{"formula": "CaMnBi2", "sg": "P4/nmm, no. 129", "experiment": "ordered moment = 3.73 μB (for Mn, 10 K, neutron powder diffraction)", "xc": "r²SCAN+rVV10", "maximum sphere-projected spin moment [μB]": 4.23}
{"formula": "Bi3AsTe2", "sg": "C2/c, no. 15", "xc": "r²SCAN+rVV10", "G-modulus [GPa]": 13.7, "Young's modulus E [GPa]": 37.7, "Poisson ratio (ν)": 0.37, "crystallographic density Dx [g cm⁻³]": 8.60, "bulk modulus B [GPa]": 48.4, "universal elastic anisotropy index": 16}
{"formula": "C15H21BrO2", "sg": "P21", "xc": "r²SCAN+rVV10", "enthalpy of formation [eV/atom]": -0.19}
{"formula": "MgZr5Ru4", "sg": "P4/mmm, no. 123", "xc": "DFT (r2SCAN)", "unscreened intraband plasma energy [eV]": 2.83, "minimum Drude plasma frequency over polarization directions [eV]": 1.77, "first (lowest) plasmon energy [eV]": 12.49, "solar absorptance of an opaque sample [%]": 43, "visible light transmittance of a 10 nm film [%]": 21, "hyperbolic bandwidth [eV]": 0.00}
{"formula": "ordered W0.8125Mo0.1875", "sg": "Amm2, no. 38", "xc": "DFT (r2SCAN)", "intraband plasma frequency [eV]": 6.83, "Fermi velocity vF (rms) [×10⁵ m/s]": 8.54, "ρλ [×10⁻¹⁶ Ω m²]": 10.1, "minimum plasma frequency [eV]": 6.83, "largest principal plasma frequency [eV]": 6.84, "ρ × λ (best axis) [×10⁻¹⁶ Ω m²]": 10.1}
{"formula": "RbPtPaS3", "sg": "Cmcm, no. 63", "xc": "r²SCAN+rVV10", "m*h,a [m₀]": 0.59, "c-axis hole effective mass [m₀]": 3.8, "m*h,b [m₀]": 33}
{"formula": "MgCm2VO6", "sg": "C2/m, no. 12", "xc": "r²SCAN+U shifted to the HSE06 gap", "long-wavelength limit of the optical refractive index n∞": 2.20, "high-frequency dielectric constant ε∞": 4.83, "refractive index at a wavelength of 589 nm": 2.26, "optical birefringence (λ → ∞)": 0.100, "birefringence at 589 nm": 0.117, "optical absorption edge at 1 μm⁻¹ (direct transitions only) [eV]": 3.10}
{"formula": "ZrMnNiSi2", "sg": "I-4m2", "xc": "DFT (r2SCAN)", "elastic constant C11 [GPa]": 234, "elastic constant C12 [GPa]": 111, "elastic constant C13 [GPa]": 92.9, "elastic constant C33 [GPa]": 251, "elastic constant C44 [GPa]": 87.2, "elastic constant C66 [GPa]": 81.0}